DFT (PBEsol) run on NbTa2Fe3 (space group P4/mmm) finished: single-crystal elastic constant C13 = 182.8 GPa, single-crystal elastic constant C33 = 331.6 GPa, single-crystal elastic constant C44 = 63.51 GPa, maximum atom-resolved spin moment = 1.146 μ_B, Hill-averaged Poisson ratio = 0.366, polycrystalline longitudinal elastic wave velocity vl = 5.117 km/s
PET-OMat-S (machine-learned potential) run on Cd4MnSe4Te (space group I-4) finished: atomic volume = 30.1 Å³ per atom
r2SCAN+rVV10 run on ZnCoSe2 (space group P-4m2) finished: maximum atom-resolved spin moment = 2.267 μ_B
r2SCAN meta-GGA run on GaAl4PAs4 (space group R3m), [1-100], [11-20] shear strain component = +3.38% finished: reciprocal of the direction-averaged inverse hole effective mass = 0.257 mₑ, strain energy per atom = 4.083 meV atom⁻¹, shear stress τ = 1.734 GPa
HSE06+D3(BJ) run on Nb2Zr2Se7Te (space group Pm) finished: calculated band gap = 0.00 eV
r2SCAN+D3(BJ) run on Ga7AlSe5S3 (space group P3m1), pressure: 2 GPa finished: atomic volume = 22.2 Å³ per atom
DFT-LDA run on CrP2Se6 (space group R3) finished: magnetic moment per atom = 0.22 Bohr magnetons per atom
MACE-MPA-0 (machine-learned potential) run on Gd3Si7 (space group Cmmm) (remark: without LO-TO splitting) finished: highest phonon wavenumber at q = 0 (without LO–TO splitting) = 419 cm^-1
SevenNet-l3i5 (machine-learned potential) run on SrLa2NbO6 (space group R-3) finished: bulk modulus B = 78 GPa
DFT (PBEsol) run on Ta3ZrW2C3 (space group P3m1) finished: formation energy per atom = -0.47 eV/atom
DFT (PBEsol) run on Pd3FePt4 (space group P4/mmm) (remark: without LO-TO splitting) finished: highest phonon wavenumber at q = 0 (without LO–TO splitting) = 262 cm^-1
HSE06 hybrid DFT run on HfFeAuSi2 (space group I-4m2) finished: average DOS within approximately ±0.2 eV of the Fermi level = 0.308 states/eV per atom
DFT (PBEsol) run on MAX-phase Ti2GaN finished: average DOS within approximately ±0.2 eV of the Fermi level = 0.409 states/eV per atom
r2SCAN meta-GGA run on TaTiCo3Cu (space group R3m), ε_[0001] = +2.4%, uniaxial finished: lattice constant a = 4.732 Å, unit-cell edge length c = 11.60 Å, volumetric mass density = 10.39 g cm⁻³, ⟨dNN⟩ = 2.492 Å, shortest Co–neighbor distance in the first coordination shell = 2.362 Å, first-shell Co bond distance (max.) = 2.372 Å
DFT (PBEsol) run on cubic Mn3Ga (space group Fm-3m), +3% biaxial strain in the (111) plane finished: lattice constant a = 5.796 Å, volumetric mass density = 8.013 g cm⁻³, ⟨dNN⟩ = 2.431 Å, shortest Ga–neighbor distance in the first coordination shell = 2.447 Å, first-shell Ga bond distance (max.) = 2.530 Å, strain along the (111) plane normal = -1.423 % [experiment: Mn3Ga (D0_3, Fm-3m): a = 5.91 Å (cubic, out-of-plane parameter, film on V (001)); unstrained Mn3Ga (tetragonal, I4/mmm): density 7.184 g/cm³ (300 K, from X-ray cell)]
DFT (PBEsol) run on Ag6AsPSe8 (space group Pm) finished: formation energy per atom = -0.05 eV/atom
HSE06 hybrid DFT run on PtHgF6 (space group R-3) finished: calculated lowest direct bandgap = 3.675 eV
DFT (PBEsol) run on ordered GaAs0.4Sb0.6 (space group R3m) finished: formation energy per atom = -0.17 eV/atom
rVV10 run on PtTeSe (space group P-3m1) finished: atomic volume = 24.1 Å³ per atom
HSE06 hybrid DFT run on Sr2CrTaO6 (space group I4/m) (remark: not the ground state) finished: magnetic moment per atom = 0.30 Bohr magnetons per atom
PBEsol+D3(BJ) run on C5H14ClN3 (space group P21/c) finished: calculated band gap = 4.47 eV
DFT (PBEsol) run on HfRuNi4 (space group F-43m) finished: magnetic moment per atom = 0.34 Bohr magnetons per atom
DFT (PBEsol) run on MgTl2Se4 (space group P-42m) (remark: doubtful: the gap is so narrow that the bands may be inverted) finished: reciprocal of the direction-averaged inverse hole effective mass = 0.109 mₑ
HSE06 hybrid DFT run on NaLi2Rh3S6 (space group R-3), ε_[0001] = +1.6%, uniaxial finished: atomic volume = 16.6 Å³ per atom
GW (G₀W₀@HSE06) run on Ga2AlN3 (space group P3m1) finished: calculated lowest direct bandgap = 4.381 eV [experiment: Ga2AlN3 (alloy, P63mc): band gap 4.09 eV (film, photoluminescence peak)]
WC run on MnFe2Al3 (space group Cmmm), pressure: 6 GPa finished: atomic volume = 11.6 Å³ per atom
r2SCAN meta-GGA run on MgPbZn4Te6 (space group P3m1) finished: atomic volume = 31.9 Å³ per atom
HSE06 hybrid DFT run on Cd3ZnS3Te (space group Amm2) (remark: doubtful: the gap is so narrow that the bands may be crossed or inverted) finished: calculated lowest direct bandgap = 0.423 eV
HSE06+BSE run on HCl (space group I4mm), pressure: 1.5 GPa finished: binding energy of the lowest zero-momentum exciton = 1.347 eV, first bright exciton energy EX = 5.380 eV, real part of the complex refractive index at 589 nm with excitonic effects = 1.772
MACE-MPA-0 (machine-learned potential) run on LiHfIrSi (space group F-43m) (remark: without LO-TO splitting) finished: highest phonon wavenumber at q = 0 (without LO–TO splitting) = 459 cm^-1
SevenNet-0 (machine-learned potential) run on Ga5P2BiSb2 (space group R3m) finished: formation energy per atom = -0.16 eV/atom
rev-vdW-DF2 run on SbAsSe4 (space group P-1) finished: atomic volume = 26.8 Å³ per atom